Benchmark for Zn2Mo3O8 (P63mc)

### Lattice constant a
| source | value | notes |
|---|---|---|
| SCAN | 5.755 Å | calculated |
| r2SCAN0 | 5.72 Å | calculated |
| PBE | 5.809 Å | calculated |
| HSE06 | 5.741 Å | calculated |
| RPBE | 5.849 Å | calculated |
| LDA | 5.701 Å | calculated |
| revPBE+D3 | 5.777 Å | calculated |
| BLYP | 5.881 Å | calculated |
| r2SCAN | 5.764 Å | calculated |
| HSE06+D3 | 5.709 Å | calculated |
| PBE0 | 5.742 Å | calculated |
| PBEsol | 5.744 Å | calculated |
| revPBE | 5.838 Å | calculated |
| r2SCAN+D4 | 5.751 Å | calculated |
| lab | 5.784 Å | single crystal, single-crystal X-ray diffraction |
| lab | 5.759 Å | diffraction |
| lab | 5.773 Å | 18 K, diffraction |

### Volume
| source | value | notes |
|---|---|---|
| B3LYP | 11.29 Å³/atom | calculated |
| optB88-vdW | 11.2 Å³/atom | calculated |
| LDA | 10.58 Å³/atom | calculated |
| r2SCAN | 10.98 Å³/atom | calculated |
| MS2 | 10.94 Å³/atom | calculated |
| RPBE | 11.63 Å³/atom | calculated |
| PBE0 | 10.94 Å³/atom | calculated |
| revPBE+D3 | 11.05 Å³/atom | calculated |
| vdW-DF3-opt2 | 11.05 Å³/atom | calculated |
| AM05 | 10.93 Å³/atom | calculated |
| PBE | 11.32 Å³/atom | calculated |
| PBEsol | 10.9 Å³/atom | calculated |
| HSE06 | 10.95 Å³/atom | calculated |
| r2SCANh | 10.89 Å³/atom | calculated |
| lab | 11.00 Å³/atom | 18 K, diffraction |
| lab | 11.06 Å³/atom | 293 K, diffraction |
| lab | 11.03 Å³/atom | 293 K, diffraction |
| lab | 10.94 Å³/atom | diffraction |

### Direct gap
| source | value | notes |
|---|---|---|
| G0W0 from PBE, on the r2SCAN+U structure | 2.76 eV | calculated |
| QSGW | 3.51 eV | calculated |
| B3LYP | 3.29 eV | calculated |
| LDA | 1.70 eV | calculated |
| r2SCAN | 1.93 eV | calculated |
| HSE06, on the r2SCAN+U structure | 2.92 eV | calculated |
| PBE | 1.70 eV | calculated |
| PBE0 | 3.76 eV | calculated |
| PBE+D3 | 1.70 eV | calculated |
| G0W0 from r2SCAN, on the r2SCAN+U structure | 2.90 eV | calculated |
| GW (G0W0 from r2SCAN) | 2.93 eV | calculated |
| QSGW, on the r2SCAN+U structure | 3.51 eV | calculated |
| HSE06 | 2.93 eV | calculated |
| SCAN | 1.97 eV | calculated |
| lab | 1.9 eV | smallest direct gap, single crystal, photoelectrochemical photocurrent spectrum |